First-principles data

We ran HSE06 on ordered Ga₀.₂₅Al₀.₇₅P₀.₅Sb₀.₅ (R3m) (+3.6% shear, axes [11-20] and [1-100]) and found that its theoretical energy band gap is 0.4 eV. We ran r2SCAN on ordered In₀.₈Ga₀.₂N (C2/m) and found that its theoretical energy band gap is 0.6 eV. In experiments on In0.8Ga0.2N (alloy, P63mc), the band gap is 0.98 eV (film, 10 K, photoluminescence).